Benchmark for NdPt (Pnma)

Formation energy. Calculations give -1.252 eV/atom with DFT (r2SCAN). Measurements give -208.8 kJ/mol, or -1.082 eV/atom (formation enthalpy, direct synthesis calorimetry at 1477 K).